Computed values

[PET-OMat-S (machine-learned potential)] WMoIr₂Ni₄ (#38): shear modulus (Hill average) = 109.2 GPa, Young's modulus (Hill average) = 288.2 GPa, Poisson's ratio (Hill average) = 0.319, longitudinal speed of sound in a polycrystal = 5.351 km/s, transverse speed of sound in a polycrystal = 2.757 km/s, elastic Debye temperature = 391.1 K
[MACE-MPA-0 (machine-learned potential)] Rb2NaTa3O9 (P-3m1): volume = 13 Å³ per atom
[PBEsol] HfAgSi2 (P4/nmm), on the lattice of HfCuSi2: calculated band gap = 0.0 eV
[PBEsol] 2H-BaNiO₃ (#194), -2% biaxial strain in the (0001) plane: volume = 12 Å³ per atom [experiment: unstrained BaNiO3 (P63/mmc): volume 13.20 Å³/atom (diffraction)]